Calculated properties

Q: What does PET-OMAD-S (machine-learned potential) give for Sc2RuIr in P4/mmm, No. 123?
A: The shear modulus (Hill average) is 71.97 GPa, the Young's modulus (Hill average) is 186.7 GPa, the highest zone-centre vibration of the computed cell is 288.6 cm⁻¹, the energy of mixing from ScIr and ScRu in the Pm-3m structure is -39.55 meV/atom, the Poisson's ratio (Hill average) is 0.297 and the longitudinal speed of sound in a polycrystal is 5.005 km/s.

Q: What does DFT-HSE06 give for CsPSSe2 in Immm, No. 71 (+1.6% [100] uniaxial strain, lateral dimensions fixed)?
A: The mean distance to the nearest neighbour is 2.483 Å, the shortest distance from S to its first shell of neighbours is 2.140 Å and the longest distance from S to its first shell of neighbours is 2.140 Å.

Q: What does r2SCAN-L give for Nb5MoCN5 in P3m1, No. 156?
A: The density of states within about 0.4 eV of the Fermi level is 0.262 states/eV per atom.

Q: What does PET-OMAD-S (machine-learned potential) give for Ga3PSb2 in P3m1, No. 156 (remark: metallic, and in good metals electrons carry most of the heat; the lattice part leaves out scattering by electrons, so may be too high)?
A: The mean lattice thermal conductivity at 300 K is 13.56 W/(m K), the lattice thermal conductivity across the c axis at 300 K is 14.23 W/(m K), the lattice thermal conductivity along the c axis at 300 K is 12.23 W/(m K) and the mean lattice thermal conductivity at 300 K with a single isotope of each element is 13.77 W/(m K).

Task: estimate the DFT-HSE06 result for CaRhPtO6 in P312 (remark: doubtful).
Answer: theoretical band gap 0.32 eV

Q: What does DFT-HSE06 give for ordered BeCd0.5Hg0.5Se2 in I-4, No. 82?
A: The theoretical band gap is 2.23 eV.

Q: What does DD-RSH-CAM give for AsFCl2 in Cm, No. 8 (at 4.5 gigapascals)?
A: The theoretical band gap is 4.82 eV.

Task: estimate the PBEsol+D3 result for CaClI in C2/m, No. 12.
Answer: volume 32.3 Å³ per atom

Task: estimate the BEEF-vdW result for Fr2TiCl6 in Fm-3m, No. 225.
Answer: volume 34.9 Å³ per atom

Q: What does DFT-PBEsol give for Rh5Zn in P4/mmm, No. 123 (+2.4% biaxial strain in (001), no Poisson relaxation) (remark: without LO-TO splitting)?
A: The top optical phonon is 219 cm⁻¹.

Task: estimate the DFT-r2SCAN result for monoclinic wolframite-type CuWO4 (biaxially strained by +2% in the (010) plane) (remark: not the ground state).
Answer: lowest optical phonon at the zone centre (negative if imaginary) 83.63 cm⁻¹

Task: estimate the DFT (LDA) result for ordered Cd0.75Zn0.25Pt in I4/mmm, No. 139 (remark: doubtful: it includes the strain energy of another functional's geometry).
Answer: energy of formation -0.35 eV per atom

Q: What does AM05 give for CuAgCl2 in P-4m2?
A: The energy of formation is -0.34 eV per atom.

Q: What does SevenNet-0 (machine-learned potential) give for CaTi2Au3 in P4/mmm?
A: The bulk modulus is 90 GPa.

Task: estimate the DFT-PBEsol result for Cd3MgSTe3 in P3m1.
Answer: bulk modulus 43 GPa

Task: estimate the DFT (LDA) result for Ca2GeI6 in R-3m, No. 166.
Answer: mean electron mass 0.32 electron masses

Q: What does DFT-HSE06 give for LiCaSeCl in R3m?
A: The theoretical band gap is 4.02 eV.

Q: What does PET-OMat-S+D3(BJ) (machine-learned potential) give for CuAlCOCl4 in P-1, No. 2 ([100] axis strained uniaxially by -1%)?
A: The lowest optical phonon at the zone centre (negative if imaginary) is 41.01 cm⁻¹.

Q: What does PET-MAD-S 1.6 (machine-learned potential) give for Zr2As in P-62m?
A: The lowest optical phonon at the zone centre (negative if imaginary) is 86.64 cm⁻¹.

Q: What does MS0 give for ordered Rb0.75K0.25NaS in I4mm, No. 107?
A: The hole mass (harmonic mean over directions) is 1.579 m_e and the energy of mixing from KNaS and RbNaS in the P4/nmm structure is 1.803 meV/atom.

Task: estimate the PBEsol+DMFT result for FeNi2HgN in P4/mmm (on the lattice of FeNi2ZnN).
Answer: largest lasting moment of a d shell in the paramagnet 1.848 μB, largest instantaneous moment of a d shell 2.300 μB and mass enhancement of the quasiparticles 4.044

Task: estimate the DFT-r2SCAN result for CsHgF in P4/nmm, No. 129.
Answer: energy of formation -1.85 eV per atom

Q: What does r2SCAN+D4 give for AgBeAs in P63/mmc, No. 194?
A: The hole mass (harmonic mean over directions) is 0.353 m_e.

Task: estimate the DFT-HSE06 result for ordered In0.5Ga0.5N in R3m, No. 160 (at 16 gigapascals).
Answer: theoretical band gap 1.59 eV
Measurements on In0.5Ga0.5N (alloy, wurtzite, P63mc) find a band gap of 1.75 eV (film, 295 K, optical absorption).

Task: estimate the optB88-vdW result for AsSeCl in C2/m (at 4 GPa).
Answer: volume 22.5 Å³ per atom

Task: estimate the DFT-r2SCAN result for ZrNi2In in P63/mmc, No. 194.
Answer: resistivity from phonons at 300 K (in the basal plane) 18.98 μΩ cm, resistivity from phonons at 300 K (along c) 23.18 μΩ cm, electron-phonon coupling constant λ 0.335 and electrons' mean free path at 300 K 6.044 nm

Q: What does SCAN+rVV10 give for Zr3Ti6CN2 in C2/m?
A: The density of states within about 0.4 eV of the Fermi level is 0.663 states/eV per atom.

Task: estimate the r2SCAN+D3(BJ) result for CuAlGaS3Br in Cm, No. 8.
Answer: theoretical smallest direct gap 1.536 eV

Q: What does DFT-r2SCAN give for ordered In2Si0.5Ge1.5O7 in R-3m, No. 166 (remark: doubtful: the cell and its end members may not have kept one structure)?
A: The energy of mixing from In2Si2O7 and In2Ge2O7 in the Fd-3m structure is -0.790 meV/atom.

Q: What does DFT-HSE06 give for Sr2Zn3CdO6 in C2 (remark: without LO-TO splitting)?
A: The top optical phonon is 628 cm⁻¹.

Q: What does DFT-PBEsol give for ordered Hf0.25Zr0.5Ti0.25O2 in Pm, No. 6 (at 1.5 gigapascals) (remark: without LO-TO splitting)?
A: The top optical phonon is 977 cm⁻¹.

Task: estimate the DFT-r2SCAN result for L12 Mn3Pt in Pm-3m (+1.2% uniaxial strain along [110]).
Answer: volume 15.2 Å³ per atom
In experiments on unstrained Mn3Pt (Pm-3m), the volume is 14.08 Å³/atom (diffraction).